DFT results

crystal  symmetry  system  method  atomic volume [Å3/atom]  experiment
AuCu3Sn4  C2  -0.5% biaxial strain in the (001) plane  LDA  19  -
YGaN₂  P4/mmm, No. 123  -  PET-MAD-S 1.6 (machine-learned potential)  13  -
TlBGaAl2As5  R3m  -  PBEsol  22  -
hexagonal diamond elemental silicon  P6₃/mmc, No. 194  (0001) biaxial strain, ε = +3.6%  SCC-DFTB (tight binding)  22  unstrained Si (Fd-3m): volume = 20.02 Å³/atom (diffraction)
InGaSeTe  Cm, No. 8  (100) biaxial strain, ε = +1.5%  PET-OMAD-S+D3(BJ) (machine-learned potential)  28  -
ordered WS₁.₅Se₀.₅  P3m1, No. 156  -  GFN1-xTB (tight binding)  17  -
ilmenite-type magnesium metastannate  -  P = 3 GPa  PBEsol  11  -
BeCd₄Zn₃Se₈  Pm, No. 6  -  LDA  23  -
h-boron nitride  -  (0001) biaxial strain, ε = -1.2%  vdW-DF-cx  8  unstrained BN (P63/mmc): volume = 9.04 Å³/atom (diffraction)
W2Re2Se7Te  Pm  -  PBE+D3(BJ)  20  -
Mo3Ru3Al5  Cm  -  PBEsol  15  -
zinc-blende indium monoarsenide  F4̄3m, No. 216  -  GFN1-xTB (tight binding)  28  volume = 27.79 Å³/atom (diffraction)
ZnPbO₂  P4mm, No. 99  -  rev-vdW-DF2  16  -
NaLiAl2O4  Pc  -1% biaxial strain in the (100) plane  MACE-MPA-0 (machine-learned potential)  12  -
Ta  Im-3m  at 8 GPa  PET-MAD-S 1.6 (machine-learned potential)  17  Ta (Im-3m) at ambient pressure: volume = 18.06 Å³/atom (diffraction)
Ho9Co2P4  P4/mbm  -  PBE  22  -
VWGeSi₃  Amm2, No. 38  -  PBEsol  13  -
TiSiO4  Cmmm  -0.8% biaxial strain in the (001) plane  SevenNet-0 (machine-learned potential)  9  -
CsCl-type LiAg  Pm-3m  -  WC  15  volume = 15.90 Å³/atom (diffraction)
ZnAu2PbSn2  R3m  -  LDA  23  -
ordered Mg₀.₂₅Zn₀.₇₅O  Pc, No. 7  -  PET-OMat-S (machine-learned potential)  12  -
Ti₃ZrNb₂N₆  P3m1, No. 156  P = 12 GPa  PBE  10  -
2H-gallium monophosphide  -  (112̄0) biaxial strain, ε = +1.5%  PBEsol  21  unstrained GaP (F-43m): volume = 20.24 Å³/atom (diffraction)
wurtzite CuCl  P63mc  +2% uniaxial strain along [1-100]  PW91  20  unstrained CuCl (P63mc): volume = 21.25 Å³/atom (diffraction)
Mo₅B₂Si  I4/mcm, No. 140  P = 5 GPa  PET-OMat-S (machine-learned potential)  12  Mo5B2Si (I4/mcm) at ambient pressure: volume = 12.47 Å³/atom (diffraction)
Ce2ZrS6  P-3m1  -  SevenNet-0 (machine-learned potential)  23  -
In₃GaTe₂Se₂  F222, No. 22  (010) biaxial strain, ε = -1.5%  MACE-MPA-0 (machine-learned potential)  30  -
TeMoO₆  P4/mbm, No. 127  -  PBEsol  13  -
CrMoO₆  P4/mmm, No. 123  -  LDA  12  -
PdPtSn8  C222  +1.5% uniaxial strain along [100]  PBE  26  -
Zr2CoNiIn  Cmmm  +1.5% biaxial strain in the (001) plane  PBEsol  17  -
TaN  P63/mmc  -  PBEsol  11  volume = 9.89 Å³/atom (diffraction)